Computed values

According to SCAN+rVV10, a (101̄0)-oriented film of Ca₂Ag (~7 Å thick, outermost Ca replaced by Sr) has an electron work function of 2.56 eV.

According to DFT (PBEsol), the (110) surface of Cs2CrF6 (Fm-3m) (6.3 Å film) has an electron work function of 5.50 eV.

According to hybrid DFT (HSE06), TiTaCN(112̄0) (No. 160) (slab thickness = 7.7 Å) has an electron work function of 3.53 eV.

According to DFT (PBEsol), Heusler NbNi₂Ga(110) (slab thickness = 6.3 Å) has an electron work function of 4.43 eV.

According to MS-PBEl, Hf₂Ni₂Au(100) (No. 127) (slab thickness = 10.4 Å) has an electron work function of 3.57 eV.

According to hybrid DFT (HSE06), a (101)-oriented film of Ca₂LaAu₂ (roughly 8 angstroms thick, using the ordered phase's crystallographic axes, outermost calcium atoms replaced by strontium) (remark: doubtful: this k-mesh is coarse for a metal) has an electron work function of 2.74 eV.

At the DFT (LDA) level, the (10-10) surface of Ca2Mg6Y (P6/mmm) (7.9 Å film) shows an electron work function of 3.36 eV.

According to rev-vdW-DF2, WMoGe₂Si₂(110) (No. 123) (slab thickness = 9.2 Å) has an electron work function of 4.55 eV.

According to N12, a (101)-oriented film of Ta₃WRu₂ (approx. thickness: 9 Å, orientation: {310} (parent cubic basis)) has an electron work function of 3.96 eV.

At the DFT (PBEsol) level, a (010)-oriented film of BaAg (thickness ≈ 10 Å) shows an electron work function of 2.59 eV.

According to DFT (r2SCAN), a (010)-oriented film of Sc₃Sb₂Te (approx. thickness: 12 Å, orientation: {110} (parent cubic basis)) has an electron work function of 4.01 eV.

According to HSEsol+SOC, a bromine-for-selenium substitution in a sheet of NbWS₃Se (site fraction 1/6) (remark: doubtful) has an electron work function of 6.05 eV.

At the DFT (r2SCAN) level, Hf₂Ni₂Zn₃(100) (No. 12) (slab thickness = 4.1 Å) shows an electron work function of 3.73 eV.

According to DFT (r2SCAN), Rh₃In(001) (No. 59) (slab thickness = 9.5 Å) has an electron work function of 4.60 eV.

According to DFT (PBEsol), TlFeSe₂(100) (No. 12) (slab thickness = 15.4 Å) (remark: not the ground state; doubtful) has an electron work function of 3.98 eV.

According to hybrid DFT (HSE06), TiNbC(112̄0) (No. 160) (slab thickness = 6.2 Å) has an electron work function of 3.09 eV.

At the HISS level, La₃Cu(100) (No. 62) (slab thickness = 3.5 Å) shows an electron work function of 2.67 eV.

At the DFT (r2SCAN) level, AgCu₉(110) (No. 123) (slab thickness = 3.7 Å) shows an electron work function of 4.63 eV.

According to r2SCAN-L, the (010) surface of TiAlV2C4 (C2/m) (7.4 Å film) has an electron work function of 4.54 eV.

According to DFT (r2SCAN), Nb₆FeAs₂(101̄0) (No. 189) (slab thickness = 6.1 Å) has an electron work function of 4.23 eV.

According to hybrid DFT (HSE06), the (110) surface of La4CuZn (P4/mmm) (10.5 Å film) has an electron work function of 2.76 eV.

According to hybrid DFT (HSE06), the (10-11) surface of Ni2AuIn4 (R-3m) (7.2 Å film) has an electron work function of 3.99 eV.

At the DFT (PBEsol) level, TiNbSi₄(001) (No. 12) (slab thickness = 7.2 Å) shows an electron work function of 4.46 eV.

According to hybrid DFT (HSE06), Au₂Sn(110) (No. 139) (slab thickness = 13.1 Å) has an electron work function of 4.57 eV.

According to hybrid DFT (HSE06), PbTe₂(001) (No. 205) (slab thickness = 3.8 Å) (remark: doubtful) has an electron work function of 4.14 eV.

At the hybrid DFT (HSE06) level, Sc₄PdZnGa₂(112̄0) (No. 166) (slab thickness = 7.0 Å) shows an electron work function of 3.96 eV.

According to DFT (r2SCAN), the (11-20) surface of C40 TiSi2 (P6222) (8.6 Å film) has an electron work function of 4.07 eV. Experiment gives TiSi2 (Fddd) a work function of 4.53 eV (photoemission in ultrahigh vacuum).

At the DFT (PBEsol) level, Ca₃Mg₄Sc(110) (No. 123) (slab thickness = 5.3 Å) shows an electron work function of 3.11 eV.

At the hybrid DFT (HSE06) level, Ti₄CoGe₃(101) (No. 140) (slab thickness = 4.4 Å) shows an electron work function of 4.21 eV.

At the SOGGA level, Ni₃B(110) (No. 82) (slab thickness = 11.8 Å) shows an electron work function of 5.01 eV.

According to optB88-vdW, a (10-10) film of TiPdIn (about 8 Å thick, with Mg for the outermost In) has an electron work function of 4.06 eV.

According to r2SCAN+D3(BJ), the (11-20) surface of Ti3VCN3 (R3m) (7.4 Å film) has an electron work function of 3.28 eV.